DFT results

PBE run on SnSi2O6 [C2, no. 5] finished: hole effective mass (harmonic mean over directions) = 2.853 m0
PBE+D3(BJ) run on W3TaSe5Te3 [Pm, no. 6] finished: average distance from the Ta site to its 6 nearest neighbors = 2.585 angstrom
CHGNet 0.3.0 (machine-learned potential) run on Y3ReB7 [Cmcm, no. 63] finished: volume per atom = 12 Å³ per atom; vs measured: volume = 11.98 Å³/atom (diffraction)
r2SCAN run on Li2TaNbO6 [C2, no. 5] finished: electron band mass = 2.02 m0
GW (G0W0 from PBE) run on B1 zinc oxide, +4.5% biaxial strain in the (001) plane, other dimensions held finished: calculated lowest direct bandgap = 1.992 eV; vs measured: unstrained ZnO (P63mc): band gap = 3.4 eV (298 K)
PET-OMat-S (machine-learned potential) run on CdSn3O4 [Pm-3m, no. 221] finished: longitudinal sound velocity vl (polycrystalline) = 4.363 km s⁻¹, transverse sound velocity vt of the polycrystalline aggregate = 2.126 km s⁻¹, elastic Debye temperature θD = 282.3 K
PBE+D3(BJ) run on Mo2S3Se [Pmn2_1, no. 31], +1.5% biaxial strain in the (010) plane finished: maximum first-shell bond length around molybdenum = 2.530 angstrom, strain perpendicular to the (010) plane = -0.524 %
revPBE+D3(BJ) run on CdHgSSe [R3m, no. 160], -1.5% uniaxial strain along [0001] finished: strain-induced change in total energy = 0.937 meV per atom, longitudinal stress in uniaxial tension (+) or compression (−) = -0.733 GPa